Computed values

palladinite (PdO), +2% uniaxial strain along [001] | MACE-MPA-0 (machine-learned potential) | total energy per atom referenced to zero strain: 1.784 meV per atom | uniaxial stress σ (positive in tension): 2.221 GPa
ZnSiPSb (space group Cc), +0.75% biaxial strain in the (001) plane | r²SCAN+D3(BJ)-ATM (remark: doubtful) | average electronic part of the relative permittivity: 12.27 | static refractive index n(0) averaged over directions: 3.502
Cs3AuC4N4 (space group R3c) | r²SCAN+SOC | electron band mass: 2.04 m0
Ba2LaRuO6 (space group R-3) | SevenNet-0 (machine-learned potential) (remark: not the ground state) | mean atomic volume: 16.1 Å³ per atom; vs observed: Ba2LaRuO6 (P-1): volume = 15.59 Å³/atom (diffraction)
K3Zn2F7 (space group I4/mmm) | r2SCAN (remark: without LO-TO splitting) | highest phonon wavenumber at q = 0 (without LO–TO splitting): 437 1/cm
HfS3 (space group P21/m), +1.8% shear strain between [100] and [010] | r²SCAN+D3(BJ) (remark: without LO-TO splitting) | highest phonon wavenumber at q = 0 (without LO–TO splitting): 534 1/cm; vs observed: unstrained HfS3 (monoclinic P2_1/m, P21/m): highest zone-centre phonon = 524 cm⁻¹ (single crystal, 300 K, Raman)
Ti2FeIr2PdAl2 (space group P-4m2), -2% biaxial strain in the (001) plane | HSE12s | electronic density of states near the Fermi level (within about 0.2 eV): 0.305 states/eV per atom | spin polarization P close to the Fermi level: 17.07 % | maximum atom-resolved spin moment: 2.958 μB
MoAu6Zn (space group P4/mmm) | PBEsol | formation energy per atom: 0.17 eV/atom
ScAlB4 (space group P6/mmm), 1 + 1 superlattice | r2SCAN | density ρ: 3.480 g cm⁻³ | mean nearest-neighbor separation: 1.994 Å | cell length a: 3.060 Å | unit-cell edge length c: 6.777 Å | Sc–neighbour distance averaged over the 12 closest atoms: 2.519 Å | Al–neighbour distance averaged over the 12 closest atoms: 2.379 Å
Ru5IrNi3 (space group P31m) | PBEsol | formation energy per atom: 0.12 eV/atom
MgCd3S2Se2 (space group R-3m) | HSE06 | calculated band gap: 0.85 eV
Pt7Pd (space group Fm-3m) | HSE06 | electronic density of states near the Fermi level (within about 0.2 eV): 1.190 states/eV per atom
Y4Ti4Pb3Ge (space group I4mm) | PET-OMat-S (machine-learned potential) | second-order elastic constant C44: 37.47 GPa | νH: 0.282 | polycrystalline longitudinal sound velocity: 4.079 km/s | polycrystalline transverse sound velocity: 2.249 km/s | θD^el: 258.5 K
MgZn2In2Se6 (space group P1), +2% biaxial strain in the (100) plane, other dimensions held | r2SCAN | lowest zone-centre optic mode frequency (negative when imaginary): 47.84 1/cm
GaIn3As2BiSb (space group Cm) | r2SCAN | ⟨dNN⟩ (In site, 4-fold coordination): 2.754 Å
CuIn (space group P63/mmc) | LDA | electronic density of states near the Fermi level (within about 0.2 eV): 0.429 states/eV per atom | average Fermi velocity: 10.25 10⁵ m/s